Simulation summary

GGA-PBEsol run on hexagonal ThGa2 (P6/mmm), biaxial ε∥ = +1.5%, (0001) plane (remark: without LO-TO splitting) finished: highest zone-center phonon = 248 cm⁻¹
SevenNet-0 (machine-learned potential) run on monoclinic Pt2GeSi (P21/m) (remark: without LO-TO splitting) finished: highest zone-center phonon = 343 cm⁻¹
GGA-PBEsol run on tetragonal WSi2 (I4/mmm), +1% uniaxial strain along [001] (remark: without LO-TO splitting) finished: highest zone-center phonon = 435 cm⁻¹; vs measured: WSi2 (I4/mmm): highest zone-centre phonon 450 cm⁻¹ (film, Raman scattering)
r2SCAN meta-GGA run on orthorhombic tridymite (silica) (C2221), +1.6% [100] uniaxial strain, lateral dimensions fixed (remark: without LO-TO splitting) finished: highest zone-center phonon = 1263 cm⁻¹; vs measured: unstrained SiO2 (P42/mnm): highest zone-centre phonon 966.2 cm⁻¹ (Raman)
PET-MAD-S 1.6 (machine-learned potential) run on rhombohedral lithium niobate (R3c), biaxial ε∥ = -3%, (0001) plane (remark: without LO-TO splitting) finished: highest zone-center phonon = 882 cm⁻¹; vs measured: unstrained LiNbO3 (R-3): highest zone-centre phonon 738 cm⁻¹ (powder, Raman scattering)
GFN1-xTB (tight binding) run on CuBr, sheet, on the lattice of CuI (remark: without LO-TO splitting) finished: highest zone-center phonon = 154 cm⁻¹
GGA-PBEsol run on tetragonal SiZrN2 (P4/mmm) (remark: without LO-TO splitting) finished: highest zone-center phonon = 539 cm⁻¹
rev-vdW-DF2 run on cubic AsTe (Fm-3m), biaxial ε∥ = +0.5%, (001) plane (remark: without LO-TO splitting) finished: highest zone-center phonon = 132 cm⁻¹
WC run on cubic cadmium oxide (CdO) (F-43m) (remark: without LO-TO splitting) finished: highest zone-center phonon = 334 cm⁻¹; vs measured: CdO (rocksalt, Fm-3m): highest zone-centre phonon 262 cm⁻¹ (infrared measurements)
GGA-PBEsol run on GaAlNAs (P3m1) (remark: doubtful: differences from other cells or methods may come from unequal k-meshes, smearings or other settings; without LO-TO splitting) finished: highest zone-center phonon = 531 cm⁻¹
PET-OMat-S (machine-learned potential) run on tetragonal Sr2AuCrO4 (P4/mmm) (remark: not the ground state; without LO-TO splitting) finished: highest zone-center phonon = 575 cm⁻¹
DFT-LDA run on tetragonal CuCdS2 (P-4m2) (remark: without LO-TO splitting) finished: highest zone-center phonon = 337 cm⁻¹
SevenNet-0 (machine-learned potential) run on monoclinic Pd4GeSi3 (Pm) (remark: doubtful: it relaxed to a cell whose proportions differ from the given one's by over 8%; without LO-TO splitting) finished: highest zone-center phonon = 324 cm⁻¹
GGA-PBEsol run on Ga3InSb4 (R3m) (remark: doubtful: the cell isn't fully relaxed; without LO-TO splitting) finished: highest zone-center phonon = 248 cm⁻¹
GGA-PBE run on B20 CoSi (P213) (remark: without LO-TO splitting) finished: highest zone-center phonon = 429 cm⁻¹; vs measured: highest zone-centre phonon 420 cm⁻¹ (single crystal, infrared reflectivity)
SevenNet-0 (machine-learned potential) run on orthorhombic BaCdPb2 (Amm2) (remark: doubtful: it relaxed to a cell whose proportions differ from the given one's by over 8%; without LO-TO splitting) finished: highest zone-center phonon = 104 cm⁻¹
MACE-MPA-0 (machine-learned potential) run on MgCd2CoO4 (P3m1) (remark: not the ground state; without LO-TO splitting) finished: highest zone-center phonon = 552 cm⁻¹
GGA-PBE run on hexagonal TaNbP2 (P-6m2) (remark: without LO-TO splitting) finished: highest zone-center phonon = 394 cm⁻¹
SevenNet-l3i5 (machine-learned potential) run on orthorhombic VSeO5 (Pnma) (remark: without LO-TO splitting) finished: highest zone-center phonon = 975 cm⁻¹
MACE-MPA-0+D3(BJ) (machine-learned potential) run on InGa5As6 (P3m1) (remark: without LO-TO splitting) finished: highest zone-center phonon = 259 cm⁻¹
SevenNet-l3i5 (machine-learned potential) run on Ba4Co2P3Cl3 (C2/m) (remark: without LO-TO splitting) finished: highest zone-center phonon = 637 cm⁻¹
r2SCAN meta-GGA run on tetragonal LaOCl (P4/nmm) (remark: without LO-TO splitting) finished: highest zone-center phonon = 464 cm⁻¹
PET-OMat-S (machine-learned potential) run on rhombohedral Ga5N4As (R3m) (remark: without LO-TO splitting) finished: highest zone-center phonon = 645 cm⁻¹
PBE+D3(BJ) run on WMoS2Se2 (P3m1), -1.5% biaxial strain in the (0001) plane (remark: without LO-TO splitting) finished: highest zone-center phonon = 443 cm⁻¹
PBE+D4 run on HgZnTe2 (R3m) (remark: without LO-TO splitting) finished: highest zone-center phonon = 184 cm⁻¹
SevenNet-0 (machine-learned potential) run on La2BiAlO6 (C2/m) (remark: without LO-TO splitting) finished: highest zone-center phonon = 597 cm⁻¹
PET-MAD-S 1.6 (machine-learned potential) run on cubic AgCu2Sb (F-43m), 4 GPa (remark: without LO-TO splitting) finished: highest zone-center phonon = 140 cm⁻¹
GGA-PBE run on cubic TaAg3 (Pm-3m) (remark: without LO-TO splitting) finished: highest zone-center phonon = 129 cm⁻¹
r2SCAN meta-GGA run on rhombohedral InGaS3 (R3c), biaxial ε∥ = -3%, (0001) plane (remark: without LO-TO splitting) finished: highest zone-center phonon = 376 cm⁻¹
PET-OMat-S (machine-learned potential) run on MgCd4O5 (I-4m2) (remark: without LO-TO splitting) finished: highest zone-center phonon = 498 cm⁻¹
WC run on NaH (Fm-3m) (remark: without LO-TO splitting) finished: highest zone-center phonon = 521 cm⁻¹; vs measured: highest zone-centre phonon 500.3 cm⁻¹ (powder, zone-centre TO phonon)
PET-OMAD-S (machine-learned potential) run on monoclinic SnMoO5 (Pm) (remark: without LO-TO splitting) finished: highest zone-center phonon = 857 cm⁻¹